DFT results

* monoclinic TaNb3Ni2Si4 (Cm): HSE theoretical VBM–CBM gap 0.00 eV
* monoclinic yttrium niobate, [100], [010] shear strain component = +3.38%: HSE theoretical minimum direct band gap 5.462 eV, hole eff. mass (directional harmonic avg.) 1.725 m0, energy relative to the unstrained structure 2.465 meV/atom, shear stress 1.867 GPa; vs experiment: YNbO4 (C2/c): optical gap 4.4 eV (at an unstated temperature, from Tauc plots of transmittance, on a single crystal)
* tetragonal Ni3Cu (I4/mmm): EAM (force field) average volume per atom 11.1 A^3/atom
* orthorhombic Ge2N2O (Cmc21), -0.75% uniaxial deformation along [100]: HSE06+BSE index of refraction at 589 nm (excitons included) 2.083; vs experiment: Ge2N2O (phase not stated): refractive index 1.8 (film, GeO2 layer nitrided by long ammonia anneal)
* tetragonal CoNi4 (I4/m): BEEF-vdW magnetization M 0.82 μB/atom
* monoclinic MoTlOCl4 (C2), +3% uniaxial deformation along [001]: TASK largest local magnetic moment (spin contribution) 0.957 Bohr magnetons
* SnCd3SSe3 (I4mm): MACE-MPA-0 (machine-learned potential) single-crystal elastic constant C44 20.65 GPa, Poisson's ratio (Voigt–Reuss–Hill average) 0.307, longitudinal wave velocity of the polycrystalline aggregate 3.723 km s⁻¹, polycrystalline transverse sound velocity 1.965 km s⁻¹, Debye temperature Θ_D from the average sound velocity 227.1 K
* monoclinic Au4CoSn2S7 (C2): r²SCAN (remark: not the ground state) formation energy from the elements -0.27 eV per atom
* Mo2Al3 (I4/mmm), at 1.5 GPa: r²SCAN average volume per atom 15.1 A^3/atom
* trigonal SrAg2Te2 (P-3m1): r2SCAN-L formation energy from the elements -0.83 eV per atom
* TiCr4Mo2 (R-3m): MACE-MPA-0 (machine-learned potential) single-crystal elastic constant C44 103.2 GPa, Poisson's ratio (Voigt–Reuss–Hill average) 0.349, longitudinal wave velocity of the polycrystalline aggregate 6.577 km s⁻¹, polycrystalline transverse sound velocity 3.171 km s⁻¹, Debye temperature Θ_D from the average sound velocity 444.8 K
* orthorhombic Y2ScGaN4 (Cmmm): r²SCAN formation energy from the elements -1.44 eV per atom
* tetragonal cobalt digermanide (P42/mnm), +1% isotropic strain within the (001) plane: r²SCAN a-axis lattice constant 5.695 Å, cell parameter along the c axis 3.084 Å, mass density 6.781 g/cm^3, mean distance to the closest neighbouring atom 2.296 Å, shortest Ge–X distance (X in the first shell) 2.296 Å, longest Ge–X distance (X = first-shell neighbor) 2.318 Å; vs experiment: unstrained CoGe2 (face-centered orthorhombic): density 7.5 g/cm³
* cubic MgZrNi4 (F-43m): HSE bulk modulus B 162 GPa
* TaP (I41md), +1.5% biaxial strain in the (100) plane: MACE-MPA-0 (machine-learned potential) average volume per atom 15.8 A^3/atom
* monoclinic MnRuIr4 (P2/m): r²SCAN average DOS within approximately ±0.2 eV of the Fermi level 0.819 states/eV per atom, spin polarisation near the Fermi level 17.83 %, largest local magnetic moment (spin contribution) 3.472 Bohr magnetons
* rhombohedral Y4Cu2ZnGa (R-3m): GGA-PBEsol average DOS within approximately ±0.2 eV of the Fermi level 0.941 states/eV per atom, shear modulus (VRH average) 32.20 GPa, VRH-averaged elastic modulus E 84.24 GPa, single-crystal elastic constant C11 121.2 GPa, single-crystal elastic constant C12 52.33 GPa, single-crystal elastic constant C13 47.67 GPa
* BaMn2Ge2 (I4/mmm), +2% biaxial strain in the (001) plane, other dimensions held: SevenNet-l3i5 (machine-learned potential) (remark: doubtful: it relaxed to a cell whose proportions differ from the given one's by over 8%) energy relative to the unstrained structure 5.582 meV/atom, mean in-plane normal stress in the tension-positive convention 1.814 GPa
* cubic CaInF6 (Fm-3m), +1.5% isotropic strain within the (001) plane: GGA-PBEsol energy relative to the unstrained structure 3.464 meV/atom, mean in-plane normal stress in the tension-positive convention 1.809 GPa
* tetragonal Co3Sn2Sb (P4/mmm): PBEsol+DMFT largest long-lived d-shell local moment in the paramagnetic state 0.414 Bohr magnetons, largest equal-time local magnetic moment of any d shell 1.395 Bohr magnetons, effective mass enhancement 1.661
* Sb4S3 (R-3m), -1% biaxial strain in the (0001) plane: r2SCAN+D3(BJ) out-of-plane strain ε_⊥ for the (0001) orientation 1.710 %
* tetragonal Cu3FeS4 (I-42m): r²SCAN average volume per atom 17.6 A^3/atom
* trigonal Hg6S4SeTe (P3m1), -3% uniaxial deformation along [11-20]: r²SCAN a-axis lattice constant 4.319 Å, cell parameter along the c axis 21.30 Å, mass density 7.605 g/cm^3, mean distance to the closest neighbouring atom 2.592 Å, shortest Se–X distance (X in the first shell) 2.657 Å, longest Se–X distance (X = first-shell neighbor) 2.682 Å
* tetragonal CuNiO2 (I4122), +3% biaxial strain in (100), no Poisson relaxation: HISS average DOS within approximately ±0.2 eV of the Fermi level 0.365 states/eV per atom, energy relative to the unstrained structure 25.83 meV/atom, mean in-plane normal stress in the tension-positive convention 12.82 GPa
* rhombohedral iron platinum (R-3m): LDA orbital moment of the most magnetic element 0.115 Bohr magnetons
* 2H delafossite silver aluminum oxide, +2.4% isotropic strain within the (11-20) plane: r²SCAN median optical excitation energy 5.070 eV, energy relative to the unstrained structure 15.90 meV/atom, mean in-plane normal stress in the tension-positive convention 9.459 GPa
* orthorhombic CH4N2O (Pnma): r2SCAN+D3(BJ)-ATM+SOC effective mass of electrons 0.91 m0
* hexagonal V3Se2Te4 (P-6m2): HSE magnetization M 0.34 μB/atom
* orthorhombic CaSnBi2O8 (Immm): MACE-MPA-0+D3(BJ) (machine-learned potential) polycrystalline transverse sound velocity 2.530 km s⁻¹, Debye temperature Θ_D from the average sound velocity 348.1 K
* tetragonal Cs2VCl5Br (I4mm): vdW-DF2 spin polarisation near the Fermi level 100 %, largest local magnetic moment (spin contribution) 1.052 Bohr magnetons
* hexagonal LiBa2AgP2 (P-6m2): LC-ωPBE theoretical VBM–CBM gap 5.39 eV
* tetragonal HfMn2P2 (I4/mmm): GGA-PBEsol average DOS within approximately ±0.2 eV of the Fermi level 0.712 states/eV per atom